DFT results

At the PBE level, orthorhombic Y3NbO7 (No. 65) (at 5 gigapascals) (remark: doubtful) shows a me* of 0.89 m0. At the GFN1-xTB (tight binding) level, monoclinic CSi11 (No. 5) shows a directional harmonic mean hole mass ⟨1/mh*⟩⁻¹ of 0.377 m0. According to MACE-MPA-0 (machine-learned potential), tetragonal MnCoNi (No. 107) has a formation enthalpy of 0.02 eV atom⁻¹. At the MACE-MPA-0 (machine-learned potential) level, trigonal Mg2CdZn3S6 (No. 156) shows an atomic volume of 22.2 Å³ per atom. At the PBEsol level, Au2ZnSnS4 (I-42m) shows a formation enthalpy of -0.24 eV atom⁻¹. At the PBE level, paraelectric lithium niobate ((11-20)-plane biaxial strain: -3%) shows an atomic volume of 10.4 Å³ per atom. Experiment gives unstrained LiNbO3 (R-3c) a volume of 10.29 Å³/atom (diffraction). According to HSE06@PBE, MgS (F-43m) has a calculated band gap Eg of 4.46 eV. According to PBEsol, trigonal BeZnTe2 (No. 156) has a directional harmonic mean hole mass ⟨1/mh*⟩⁻¹ of 0.300 m0, a polycrystalline shear modulus in the Voigt-Reuss-Hill approximation of 29.70 GPa, a Young's modulus (Voigt–Reuss–Hill average) of 75.36 GPa, an elastic stiffness constant C11 of 94.79 GPa and an elastic stiffness constant C12 of 35.75 GPa. At the PBE level, monoclinic Pb2LaTaO6 (No. 12) shows a mean bond length between the Pb site and its 5 nearest neighbours of 2.606 angstrom. At the r2SCAN level, Re2AuGa (P4/mmm) shows a formation enthalpy of 0.51 eV atom⁻¹. According to r2SCAN, L10 NiFe (No. 123) has a total magnetic moment per atom of 1.74 μ_B/atom. In experiments on NiFe (alloy, Fm-3m), the saturation moment per atom is 1.64 μB (magnetic induction). According to r2SCAN, LuAg2RuO4 (C2/m) has an average DOS within approximately ±0.2 eV of the Fermi level of 0.248 states/eV per atom, a spin polarization ratio near the Fermi energy of -99.69 % and a highest spin moment of any atom of 0.826 Bohr magnetons. According to MACE-MPA-0 (machine-learned potential), rhombohedral W3Ag (No. 166) has an elastic stiffness constant C44 of 51.53 GPa, a Hill-averaged Poisson ratio of 0.374, a vL (polycrystal) of 4.504 km s⁻¹, a S-wave velocity of the polycrystalline material of 2.021 km s⁻¹ and an elastic Debye temperature θD of 269.6 K. According to r2SCAN, trigonal ordered Cd0.25Zn0.75S (No. 156) has a formation enthalpy of -0.93 eV atom⁻¹. At the PBEsol level, 27R-SiC (R3m) (+2.4% uniaxial strain along [1-100]) shows a total energy per atom referenced to zero strain of 8.290 meV/atom and a σ_uniaxial (tensile > 0) of 10.88 GPa. At the PBE level, trigonal ordered InP0.5As0.5 (No. 156) (remark: doubtful: the gap is so narrow that the bands may be inverted) shows a directional harmonic mean hole mass ⟨1/mh*⟩⁻¹ of 0.068 m0.